Formula & Space group & System & Functional & Remark & Result & observed \\
\hline
cubic Ir$_3$Ge & Pm$\bar{3}$m, no. 221 & - & GGA-PBEsol & - & theoretical E$_g$ 0.0 eV & - \\
monoclinic Lu$_6$Se$_5$ & C2/m, no. 12 & - & PET-MAD-S 1.6 (machine-learned potential) & without LO-TO splitting & highest phonon wavenumber at q = 0 (without LO–TO splitting) 196 cm^-1 & - \\
cubic xenon & Im$\bar{3}$m, no. 229 & - & rVV10 & - & theoretical direct band gap 5.721 eV & Xe (solid, Fm-3m): band gap = 9.3 eV (55 K) \\
α-AuTi$_3$ & Pm$\bar{3}$m, no. 221 & - & vdW-DF-cx & - & min. optical phonon freq. at Γ (imag. as negative) 148.4 cm^-1 & - \\
tetragonal Cd$_4$NiLa$_2$Ge$_2$ & I4/mmm, no. 139 & - & MACE-MPA-0 (machine-learned potential) & without LO-TO splitting & highest phonon wavenumber at q = 0 (without LO–TO splitting) 171 cm^-1 & - \\
NiCd8 & I4/mmm & - & r²SCAN & - & DOS within ~0.2 eV of E$_F$ 0.386 states/eV per atom & - \\
trigonal Fe$_2$RuSr$_3$Se$_9$ & P$\bar{3}$m1, no. 164 & - & GGA-PBEsol & doubtful & average volume per atom 23 A^3/atom & - \\
monoclinic Sc$_4$H$_{11}$F & Cm, no. 8 & - & GGA-PBEsol & without LO-TO splitting & highest phonon wavenumber at q = 0 (without LO–TO splitting) 1542 cm^-1 & - \\
C28H20N2O4 & C2/c & at 3 GPa & r2SCAN+D3(BJ) & - & theoretical E$_g$ 0.9 eV & - \\
tetragonal FeCrSrP$_2$ & I$\bar{4}$m2, no. 119 & - & TPSS & - & magnetic moment 0.6 μB/atom & - \\
Nb3TiSi2Sn2 & P3m1 & - & r²SCAN & - & C33 194.1 GPa; C44 124.1 GPa; ν$_{VRH}$ 0.291; longitudinal sound velocity v$_l$ (polycrystalline) 5.576 km s⁻¹; aggregate shear-wave velocity V$_S$ 3.025 km s⁻¹; Debye temperature from elastic constants 376.3 K & - \\
orthorhombic Cu$_2$CdMgO$_4$ & Cmmm, no. 65 & - & r²SCAN & - & density ρ 6.650 g/cm^3; mean nearest-neighbor separation 2.115 Å; a 6.198 Å; b 8.646 Å; c-axis lattice parameter 3.055 Å; average Cu-site bond length (6 nearest neighbors) 2.174 Å & - \\
Mg2Zn3Se5 & Imm2 & on the lattice of Mg2Zn3S5 & HSE & - & theoretical direct band gap 3.472 eV & - \\
orthorhombic NiCe & Cmcm, no. 63 & - & OFR2 & - & theoretical E$_g$ 0.0 eV & band gap = 0 eV (a metal, no gap) \\
monoclinic scandium orthotantalate & P2$_1$, no. 4 & [100], [010] shear strain component = +4.5% & LDA & - & electron band mass 2.07 m₀ & - \\
hexagonal MoNb$_2$Se$_4$Te$_2$ & P$\bar{6}$m2, no. 187 & - & rev-vdW-DF2 & - & ΔH$_f$ -0.7 eV/atom & - \\
trigonal RaSb$_2$O$_6$ & P$\bar{3}$1m, no. 162 & - & HSE & - & theoretical E$_g$ 4.6 eV & - \\
FeMoO4 & Cmcm & - & r²SCAN & - & average volume per atom 13 A^3/atom & - \\
tetragonal W$_7$Ti & P4/mmm, no. 123 & - & PBEsol+DMFT & - & largest local d moment surviving at long times in the paramagnet 0.071 μB; largest instantaneous d-electron local moment 1.584 μB; m*/m$_{band}$ 1.018 & - \\
In$_2$Si$_2$P$_3$Br$_3$ & - & 2D sheet, in the Al$_2$Si$_2$P$_3$Br$_3$ lattice & mTASK & doubtful & valence band maximum below the vacuum level 5.7 eV & - \\
cubic Mg$_2$GeSe$_4$ & Fd$\bar{3}$m, no. 227 & - & SevenNet-0 (machine-learned potential) & - & ΔH$_f$ -0.7 eV/atom & - \\
tetragonal Cd$_6$ZnBa & P4/mmm, no. 123 & - & r2SCAN+SOC & - & theoretical E$_g$ 0.0 eV & - \\
BaSrZr2O6 & Amm2 & - & MACE-MPA-0 (machine-learned potential) & - & ΔH$_f$ -3.4 eV/atom & - \\
TaTiW2Co8 & P3m1 & - & PET-OMat-S (machine-learned potential) & without LO-TO splitting & highest phonon wavenumber at q = 0 (without LO–TO splitting) 381 cm^-1 & - \\